Calculated properties

formula; space group; system; method; result; experiment
TiAl2SrO6; I-42m; -; HSE03; computed band gap Eg 2.48 eV; -
SnCSi2O8; C2; -1.5% isotropic strain within the (001) plane; PBEsol0; computed min. direct gap 5.423 eV; -
Ru2SnBaO6; Imm2; -; HSEsol; largest atomic spin magnetic moment 1.030 μB; -
SnPbLa2O6; I4/m; -; DFT-PBE; V/N 15.9 Å^3/atom; -
MoTaO4; P21/c; -; MACE-MPA-0 (machine-learned potential); bulk modulus 227 GPa; -
cotunnite (PbCl2); -; +1.5% isotropic strain within the (010) plane; DFT-r2SCAN; computed band gap Eg 4.33 eV; unstrained PbCl2 (orthorhombic, Pnma): band gap 4.86 eV (5 K, from n=1 and n=2 excitons, assumed hydrogenic, exciton series)
Zn2PI; P-6m2; -; PET-OMAD-S (machine-learned potential); V/N 20.5 Å^3/atom; -
ZnCdMgO3; P3m1; +2% isotropic strain within the (11-20) plane; DFT-r2SCAN; "direction-averaged hole mass mh (harmonic mean) 1.111 m_e; strain energy 7.518 meV per atom; average in-plane normal stress (+ tensile, − compressive) 5.624 GPa"; -
vacancy-ordered double perovskite Cs2TeI6; -; -; DFT-PBEsol; "density ρ 4.903 g/cc; average nearest-neighbor distance ⟨dNN⟩ 3.193 Å; unit-cell edge length a 11.61 Å; ⟨dNN⟩ (Te site, 6-fold coordination) 2.933 Å"; density 4.7 g/cm³ (cubic), a = 11.72 Å (cubic)
CaF2; Pnma; -; PET-OMAD-S (machine-learned potential); lowest q = 0 optical phonon frequency ν_opt (minus sign if imaginary) 83.39 1/cm; -
SnMg3Se2Te2; Pmmm; -; PET-OMat-S (machine-learned potential); ΔEf -0.79 eV/atom; -
TiMgO3; R3m; -; MACE-MPA-0 (machine-learned potential); V/N 12.1 Å^3/atom; TiMgO3 (R-3): volume 10.26 Å³/atom (diffraction)